First-principles data

Formula, Space group, Case, experimental value, Functional, Remark, Result
Mg4ZnO5, C2/m, "lithium incorporated on the magnesium sublattice (site 2 of 2), dopant: Li, 8.33%", -, GGA-PBEsol, "doubtful: the moment doesn't fit the electron count, so bands are partly filled on this k-mesh", total magnetic moment per cell 0.670 μB; largest local magnetic moment (spin contribution) 0.062 μB
Hf3Nb5N8, Pmm2, "neutral Nb vacancy (site 3 of 4), 32-atom cell", -, GGA-PBE, -, density of states within about 0.4 eV of the Fermi energy 0.292 states/eV per atom
In2GaAl3N6, Cm, "carbon incorporated on the nitrogen sublattice (next to 3 Al and 1 In), 1 in every 18 substituted", -, HSE06@PBE, -, computed largest Eg near the Fermi energy 1.514 eV; total magnetic moment per cell 1 μB; largest local magnetic moment (spin contribution) 0.160 μB
Sn2SiGeS4Se4, C2, -, -, GGA-PBEsol, -, bulk elastic modulus 17 GPa
CoIr2, P-3m1, -, -, WC, doubtful, net magnetic moment μ 0.48 Bohr magnetons per atom
GeBiSbTe4, R3m, -, -, vdW-DF, doubtful: it includes the strain energy of another functional's geometry, formation energy -0.11 eV atom⁻¹
Li3Bi, P63/mmc, "neutral missing lithium atom (11-fold site), Li-rich environment, 24 atoms per supercell", -, PBE+D4, doubtful: it includes the strain energy of another functional's geometry, energy of formation 1.36 eV
zinc-blende BP, F-43m, "silicon incorporated on the phosphorus sublattice, 1 in every 27 substituted", -, MACE-MPA-0 (machine-learned potential), -, substitution energy 1.33 eV
PbSn4Se5, I4/mmm, -, -, GGA-PBE, doubtful: it includes the strain energy of another functional's geometry, formation energy -0.44 eV atom⁻¹
Bi2Pd, I4/mmm, "neutral Bi-on-Pd antisite, under -1.2% of biaxial strain in the (001) plane, 27-atom cell, Bi-rich", -, PBE+D3(BJ), doubtful, energy of formation 1.71 eV
BaTiO3, Amm2, "neutral O vacancy (next to 1 Ti), 30-atom cell", -, GGA-PBE, "doubtful: the moment doesn't fit the electron count, so bands are partly filled on this k-mesh", total magnetic moment per cell 1.002 μB; largest local magnetic moment (spin contribution) 0.099 μB
RhGe, -, "(001) film, about 10 Å thick, with As for the outermost Ge", -, PBEsol+SOC, -, computed energy band gap 0.00 eV
rhombohedral LaAlO3, R-3c, "(11-20)-oriented surface, 5.4 Å thick", -, GGA-PBE, -, average nearest-neighbor distance ⟨dNN⟩ 1.957 Å; film thickness measured between the outermost atomic centers 4.637 Å; minimum interatomic distance 1.822 Å
WS2, P63/mmc, "2D sheet, 3L", "WS2 (R3m): ionisation energy = 5.74 eV (film, 1 layer)", PBE+D3(BJ), -, E_vac − E_VBM 5.12 eV
In4GaP5, R3m, -, -, PET-OMat-S (machine-learned potential), -, c44 29.34 GPa
CoRh, P4/mmm, "(110)-oriented surface, 3.8 Å thick", -, GGA-PBE, doubtful, density of states within about 0.2 eV of the Fermi energy 1.728 states/eV per atom; spin polarisation in the vicinity of the Fermi level -23.85 %; largest local magnetic moment (spin contribution) 1.845 μB
GeSiN2O, P21, "Ga substituting for Si, 1 in 6", -, r²SCAN, -, total magnetic moment per cell 1 μB; largest local magnetic moment (spin contribution) 0.167 μB
In2Al2AsP2Sb, Pm, -, -, GGA-PBEsol, -, directional harmonic mean hole mass ⟨1/mh*⟩⁻¹ 0.139 mₑ; modulus of rigidity (Hill average) 31.63 GPa; E_Hill 81.37 GPa; largest normal-mode wavenumber at the simulation cell's Brillouin-zone center 401.1 1/cm; enthalpy of mixing ΔH_mix from the Amm2 end members In2Al2P3Sb and In2Al2As3Sb 4.803 meV/atom; Hill-averaged Poisson ratio 0.286
Ta2Si, I4/mcm, -, -, MACE-MPA-0 (machine-learned potential), -, volume 16.2 Å^3/atom
GaAl2P2As, P3m1, "lead incorporated on the aluminum sublattice (next to 3 As and 1 P), 1 in every 8 substituted", -, HSE, -, computed largest Eg near the Fermi energy 0.938 eV; computed ε(lowest unoccupied) − ε(highest occupied) 0.000 eV
SnGe3S2Te2, Pm, -, -, GGA-PBE, -, volume 26.2 Å^3/atom
Zn2SeTe, P3m1, -, -, PET-OMAD-S (machine-learned potential), -, modulus of rigidity (Hill average) 24.81 GPa; E_Hill 64.66 GPa; c11 90.32 GPa; c12 41.38 GPa; c13 30.62 GPa; c33 107.0 GPa
InGaS2, R3m, "2D sheet, 1L nanosheet", -, r2SCAN+rVV10, doubtful, E_vac − E_VBM 6.48 eV
SnSiO4, I41/amd, "(110)-oriented surface, 9.3 Å thick", -, GGA-PBE, -, conduction band minimum below the vacuum level 6.09 eV
NaPt3B, P6/mmm, "neutral missing boron atom, 30-atom supercell, referenced to the pure elements", -, WC, doubtful: it includes the strain energy of another functional's geometry, energy of formation 2.03 eV
monoclinic Ga2S3, Cc, "(010) surface, 12.6 Å film", -, DFT-LDA, -, conduction band minimum below the vacuum level 4.70 eV
HfS3, P21/m, "2D sheet, 1L nanosheet", -, optB88-vdW, -, conduction band minimum below the vacuum level 4.92 eV
LaLuCO, R3m, "neutral missing carbon atom, 28-atom supercell, referenced to the pure elements", -, PET-OMat-S (machine-learned potential), -, energy of formation 0.43 eV
CdZnO2, P3m1, "neutral Cd vacancy, 36-atom cell", -, GGA-PBEsol, "doubtful: the moment doesn't fit the electron count, so bands are partly filled on this k-mesh", computed ε(lowest unoccupied) − ε(highest occupied) 0.000 eV
CaMoS2Cl, I-4m2, "(100)-oriented surface, 7.6 Å thick", -, DFT-LDA, -, computed direct band gap 0.242 eV
Mg2OsH6, Fm-3m, "sodium incorporated on the magnesium sublattice, 1 in every 16 substituted", -, r²SCAN, -, total magnetic moment per cell 1 μB; largest local magnetic moment (spin contribution) 0.201 μB
NbWMo2, Cmmm, "(010) surface, 6.7 Å film", -, GGA-PBE, doubtful: it includes the strain energy of another functional's geometry, surface energy γ 2.92 J/m²